Calculations on TiAs2S6 (R3) (+1.5% biaxial strain in the (0001) plane) with r2SCAN+D3(BJ) (remark: without LO-TO splitting) yield a highest Γ-point phonon frequency of 403 cm⁻¹.
Calculations on SnPb2S2Te (P3m1) with HSEsol yield a calculated min. direct gap of 0.602 eV.
Calculations on HgLaSbO (P4/nmm) with MACE-MPA-0 (machine-learned potential) yield a lowest zone-center optical phonon frequency (negative if imaginary) of 38.40 cm⁻¹.
With GAM, we obtain for Ga2ZnCuSr (I-4m2) a volume of 21 A^3/atom.
With PET-OMat-S (machine-learned potential), we obtain for ZrY2P3 (I4/mmm) ((001) plane strained biaxially by +1%) a lowest zone-center optical phonon frequency (negative if imaginary) of 101.4 cm⁻¹.
Calculations on NiHfSi4 (R-3m) with r2SCAN+rVV10 yield a calculated E_g of 0.0 eV.
Calculations on wurtzite CdS (P63mc) (uniaxially strained by +2% along [11-20]) with r2SCAN (remark: without LO-TO splitting) yield a highest Γ-point phonon frequency of 295 cm⁻¹. In experiments on CdS (F-43m), the highest zone-centre phonon is 246 cm⁻¹ (film, 4.1 nm, 100 K, in situ resonant Raman).
With SevenNet-l3i5 (machine-learned potential), we obtain for Al5Ga2P4Sb3 (R3m) ((11-20) plane strained biaxially by +4.5%) an energy relative to the unstrained structure of 33.73 meV per atom and a half-trace of the in-plane stress tensor (compression negative) of 4.640 GPa.